Calculated properties

trigonal TlYSe2O8 in P-3m1, no. 164; HSE06 hybrid DFT; computed Eg: 5.7 eV
Ba2Sn3Sb6 in Pnma; HSE06 hybrid DFT; computed Eg: 0.3 eV
YIn2Sn in I-4m2; r2SCAN meta-GGA; computed Eg: 0.0 eV
MgTe in I4/m; r2SCAN+rVV10; computed Eg: 3.0 eV; vs lab value: MgTe (phase not stated): band gap = 3.49 eV
hexagonal Rh6CaSi3As in P-6m2, no. 187; r2SCAN meta-GGA; computed Eg: 0.0 eV
OsOCl4 in P21/c; HSE06 hybrid DFT; computed Eg: 2.4 eV
monoclinic MgCa3Br6Cl2 in C2/m, no. 12; HSE06 hybrid DFT; computed Eg: 5.4 eV
tetragonal Mn5Si3 in I4mm, no. 107; r2SCAN meta-GGA; computed Eg: 0.0 eV; vs lab value: Mn5Si3 (P63/mcm): band gap = 0 eV (metallic, no gap)
orthorhombic TaCr3Ag2S8 in Pmna, no. 53; HSE06 hybrid DFT; computed Eg: 0.9 eV
orthorhombic Na2SbF5 in P212121, no. 19; HSE06 hybrid DFT; computed Eg: 6.2 eV
rhombohedral SbSCl9 in R-3m, no. 166; r2SCAN+rVV10; computed Eg: 2.1 eV
B19 CuNiTi2 in Pmm2, no. 25; r2SCAN meta-GGA; computed Eg: 0.0 eV
monoclinic RhScLa2O6 in P21/c, no. 14; GW (G0W0@r2SCAN); computed Eg: 3.6 eV
orthorhombic UYbPo4 in Imm2, no. 44; r2SCAN+rVV10; computed Eg: 0.0 eV
monoclinic HgPuS2O8 in C2/m, no. 12; HSE06 hybrid DFT; computed Eg: 0.0 eV
hexagonal NbTaSn2S4 in P-6m2, no. 187; HSE06 hybrid DFT; computed Eg: 0.0 eV
CaP2 in P21/c; HSE06 hybrid DFT; computed Eg: 1.5 eV
tetragonal RhRu2Ta in P4/mmm, no. 123; HSE06 hybrid DFT; computed Eg: 0.0 eV
cubic IrRuMnSi in F-43m, no. 216; HSE06 hybrid DFT; computed Eg: 0.0 eV
rhombohedral Rb2CdSe2O6 in R-3m, no. 166; GW (G0W0@r2SCAN); computed Eg: 6.5 eV; vs lab value: band gap = 4.75 eV (powder, UV-vis diffuse reflectance)
monoclinic NaH3SSe in C2/m, no. 12; HSE06 hybrid DFT; computed Eg: 4.1 eV
tetragonal Pu2SrRb2O7 in I4/mmm, no. 139; r2SCAN meta-GGA; computed Eg: 0.9 eV
orthorhombic TiCrLaBaO6 in Pmma, no. 51; r2SCAN+U; computed Eg: 1.4 eV
tetragonal Ag2RbPO4 in I-42m, no. 121; HSE06 hybrid DFT; computed Eg: 2.7 eV